{"formula": "monoclinic intermetallic Hf₅Ti₃W₆", "sg": "Pm, No. 6", "xc": "r²SCAN", "theoretical density [g/cm3]": 14.26, "average nearest-neighbor distance ⟨d_NN⟩ [Å]": 2.789, "lattice constant a [Å]": 7.287, "unit-cell edge length b [Å]": 4.598, "lattice constant c [Å]": 7.982, "β (conventional cell) [degrees]": 111.3}
{"formula": "orthorhombic CsYHgSe₃ (cesium yttrium mercury selenide)", "sg": "Cmcm, No. 63", "case": "under uniaxial strain of +1.5% in the [010] direction", "xc": "HSE", "V/N [A^3/atom]": 32.5, "experimental value": "unstrained CsYHgSe3 (Cmcm): volume = 30.65 Å³/atom (153 K, diffraction)"}
{"formula": "rhombohedral AgInSb (silver indium antimonide)", "sg": "R3m, No. 160", "xc": "RPA@r²SCAN", "formation energy [eV/atom]": 0.14}
{"formula": "trigonal HfW₄Se₁₀ (hafnium tungsten selenide)", "sg": "P3̄m1, No. 164", "xc": "rSCAN", "mean density of states in a window of roughly ±0.4 eV centred on E_F [states/eV per atom]": 0.420}
{"formula": "Si5C", "sg": "Fmmm", "xc": "HSE", "remark": "doubtful: it includes the strain energy of another functional's geometry", "formation energy [eV/atom]": 0.51}
{"formula": "tetragonal intermetallic Ta₂Co", "sg": "I4/mcm, No. 140", "case": "under uniaxial strain of +1.5% in the [110] direction", "xc": "PET-OMAD-S (machine-learned potential)", "strain energy [meV/atom]": 1.533, "σ_uniaxial (tensile > 0) [GPa]": 2.093}
{"formula": "Ruddlesden–Popper K₃Cd₂F₇", "xc": "DD-RSH-CAM", "strong-absorption onset (α = 10 μm⁻¹) [eV]": 11.33, "reflectance at 589 nm [%]": 2.023, "refractive index n (λ = 589 nm)": 1.332, "absorption index k at 589 nm": 0.000, "refractive index n (λ = 193 nm)": 1.368, "absorption index k at 193 nm": 0.000}
{"formula": "gamma-Fe", "case": "under uniaxial strain of -0.5% in the [110] direction", "xc": "r²SCAN", "remark": "doubtful: the cells may be in different spin or electronic states, so their differences needn't come from the stated change", "shortest Fe–neighbor distance in the first coordination shell [Å]": 2.448}
{"formula": "trigonal ZnSc₂GeO₆", "sg": "P3̄m1, No. 164", "xc": "SevenNet-l3i5+D3(BJ) (machine-learned potential)", "formation energy [eV/atom]": -2.26}
{"formula": "Zr6Sn3N2", "sg": "C2/m", "xc": "GGA-PBEsol", "V/N [A^3/atom]": 18.8}
{"formula": "Zr3Pd4Si4", "sg": "Immm", "xc": "MACE-MPA-0 (machine-learned potential)", "V/N [A^3/atom]": 16.3}
{"formula": "monoclinic Pb₂Hf₂ZrO₈ (lead hafnium zirconium oxide)", "sg": "C2/m, No. 12", "case": "under 10 GPa pressure", "xc": "r²SCAN", "strong-absorption onset (α = 10 μm⁻¹) [eV]": 4.231, "reflectance at 589 nm [%]": 14.97, "refractive index n (λ = 589 nm)": 2.262, "absorption index k at 589 nm": 0.000, "refractive index n (λ = 193 nm)": 2.646, "absorption index k at 193 nm": 1.267}